## Hf2ZrRh (P4/mmm), -1.6% uniaxial strain parallel to [110]
r²SCAN+SOC results
mean atomic volume: 20 Å³ per atom

## potassium tetrahydrogallate (F-43m)
MACE-MPA-0 (machine-learned potential) results
mean atomic volume: 17 Å³ per atom
experiment: KGaH4 (Pnma): volume 15.26 Å³/atom (diffraction)

## Ti3MoSi2 (P-3m1)
r2SCAN meta-GGA results
mean atomic volume: 15 Å³ per atom

## AuBiF4 (I41/amd)
r²SCAN+D4 results
mean atomic volume: 15 Å³ per atom

## Rh2FeAl (P4/mmm)
MACE-MPA-0 (machine-learned potential) results
mean atomic volume: 14 Å³ per atom

## CsB3S5 (P1)
mBEEF results
mean atomic volume: 25 Å³ per atom

## MgPbSn4Se6 (P2/m)
DFT (PBEsol) results
mean atomic volume: 26 Å³ per atom

## wurtzite SiGe, biaxially strained by -1.2% in the (0001) plane
GFN1-xTB (tight binding) results
mean atomic volume: 23 Å³ per atom

## TaRuBi (F-43m)
LAK results
mean atomic volume: 21 Å³ per atom

## Cu2Ga2Se3S (C2)
HSE06 hybrid DFT results
mean atomic volume: 21 Å³ per atom

## TaRuAu (I4mm)
DFT (PBEsol) results
mean atomic volume: 16 Å³ per atom

## lead monotelluride (P63/mmc), -1.6% uniaxial strain parallel to [11-20]
PBEsol0 results
mean atomic volume: 34 Å³ per atom
experiment: unstrained PbTe (Fm-3m): volume 33.61 Å³/atom (298 K, diffraction)

## Rh2As2SeS (P21)
r2SCAN meta-GGA results
mean atomic volume: 17 Å³ per atom

## white tin (elemental tin), +0.5% uniaxial strain parallel to [001]
r²SCAN-L results
mean atomic volume: 28 Å³ per atom
experiment: unstrained Sn (I41/amd): volume 27.05 Å³/atom (diffraction)

## TaInS2 (P-6m2)
DFT (PBEsol) results
mean atomic volume: 20 Å³ per atom

## Mo2Ru2CN (Pm)
HSE06 hybrid DFT results
mean atomic volume: 11 Å³ per atom

## boron nitride (F-43m), -1.2% uniaxial strain parallel to [001]
optB88-vdW results
mean atomic volume: 6 Å³ per atom
experiment: unstrained BN (F-43m): volume 5.91 Å³/atom (diffraction)

## AsAt3 (R-3)
HSE06+D3 results
mean atomic volume: 43 Å³ per atom

## AlBP2 (R3m), 1.5 GPa
PBEsol+D3(BJ) results
mean atomic volume: 15 Å³ per atom

## TlPF6 (R-3m), +0.8% biaxial strain in the (0001) plane
r2SCAN meta-GGA results
remark: doubtful: two programs disagree under PBEsol
mean atomic volume: 15 Å³ per atom
experiment: unstrained TlPF6 (Pa-3): volume 15.64 Å³/atom (diffraction)

## Co2SbAsS2 (P21)
r2SCAN meta-GGA results
mean atomic volume: 15 Å³ per atom

## rock-salt MgSe (Fm-3m), at 3 GPa
WC results
mean atomic volume: 19 Å³ per atom

## VNi6Bi (P4/mmm)
DFT-LDA results
mean atomic volume: 12 Å³ per atom

## MgGa2SnO6 (R3)
r²SCAN+D3(BJ) results
mean atomic volume: 10 Å³ per atom

## Sn7Ge6Pb3 (Pm)
SevenNet-l3i5 (machine-learned potential) results
mean atomic volume: 33 Å³ per atom

## PtNiCuRu (Pmmm)
r2SCAN meta-GGA results
mean atomic volume: 13 Å³ per atom

## YAgCuSi2 (I-4m2)
PET-OMAD-S (machine-learned potential) results
mean atomic volume: 17 Å³ per atom

## CuGaW2O6 (R3)
rVV10+U results
mean atomic volume: 11 Å³ per atom

## CdPtSn2O6 (Cmmm), at 3 GPa
HSE06 hybrid DFT results
mean atomic volume: 12 Å³ per atom

## NbPt3 (I4/mmm)
r2SCAN meta-GGA results
mean atomic volume: 16 Å³ per atom
experiment: NbPt3 (P21/m): volume 15.35 Å³/atom (diffraction)

## RhCuAg4 (Pmmm)
SevenNet-0 (machine-learned potential) results
mean atomic volume: 16 Å³ per atom

## MgZn3S2Te2 (C2)
r2SCAN meta-GGA results
mean atomic volume: 25 Å³ per atom